Simulation summary

TcAuAl2 [P4/mmm] | DFT (r2SCAN) | volume: 14.5 Å³/atom
Hg5Ga2Te8 [P-4m2] | DFT-PBE | volume: 35.9 Å³/atom
Cs2EuBr4 [I4/mmm] | r2SCAN+rVV10 | volume: 43.5 Å³/atom
potassium metaantimonate [R-3] | vdW-DF3-opt2 | volume: 15.5 Å³/atom; vs measured: volume = 15.11 Å³/atom (diffraction)
Ac2ZnGeO6 [Fm-3m] | DFT (r2SCAN) | volume: 12.4 Å³/atom
PbThF8 [I-4] | r2SCAN+rVV10 | volume: 14.7 Å³/atom
LuCu2Si2 [I4/mmm] | DFT (r2SCAN) | volume: 15.0 Å³/atom
ScTe3 [P21/m] | rev-vdW-DF2 | volume: 29.3 Å³/atom
Ga2SnO4Cl2 [C2/m] | r2SCAN+rVV10 | volume: 15.1 Å³/atom
LiAg2TaS4 [I-42m] | r2SCAN+rVV10 | volume: 21.4 Å³/atom
KScTe2 [R-3m] | r2SCAN+rVV10 | volume: 31.9 Å³/atom
LaNiP [P63/mmc] | DFT (r2SCAN) | volume: 19.1 Å³/atom
ThAuAs [Pnma] | r2SCAN+rVV10 | volume: 22.8 Å³/atom
IrSi2 [C2/m] | DFT (r2SCAN) | volume: 14.8 Å³/atom
LaNi2In [Pmma] | DFT (r2SCAN) | volume: 19.3 Å³/atom
PbCdTeO6 [P-31c] | r2SCAN+rVV10 | volume: 12.6 Å³/atom
Cs6S11 [P1] | r2SCAN+rVV10 | volume: 33.4 Å³/atom
C14 LuMg2 [P63/mmc] | DFT (r2SCAN) | volume: 24.7 Å³/atom
CsLiO2 [Cmme] | r2SCAN+rVV10 | volume: 15.3 Å³/atom
Zn3S2F2 [P42/nmc] | r2SCAN+rVV10 | volume: 15.6 Å³/atom
Pd6Si2P [P-6] | BEEF-vdW | volume: 14.8 Å³/atom
NdRhSb [Pnma] | DFT (r2SCAN) | volume: 22.6 Å³/atom
Ba3PbNd8Pd4O20 [I4/m], no spin | DFT (r2SCAN) | volume: 15.0 Å³/atom
RaBaPt2P2 [P21] | DFT (r2SCAN) | volume: 24.2 Å³/atom
cubic perovskite BaNpO3 | DFT (r2SCAN) | volume: 17.4 Å³/atom
LaNiSn [Pnma] | DFT (r2SCAN) | volume: 22.4 Å³/atom
yttrium monohydride [P42/mmc] | r2SCAN+rVV10 | volume: 17.2 Å³/atom
NiPd2As2 [Ibam] | DFT (r2SCAN) | volume: 15.3 Å³/atom
AlGeSe [P-3m1] | r2SCAN+D4 | volume: 24.3 Å³/atom
lithium aluminum disulfide [P1] | DFT (r2SCAN) | volume: 19.7 Å³/atom
KBaVO4 [Pnma] | DFT (r2SCAN) | volume: 17.0 Å³/atom; vs measured: volume = 17.08 Å³/atom (diffraction)
CsVTeO5 [P21/c] | DFT (r2SCAN) | volume: 20.6 Å³/atom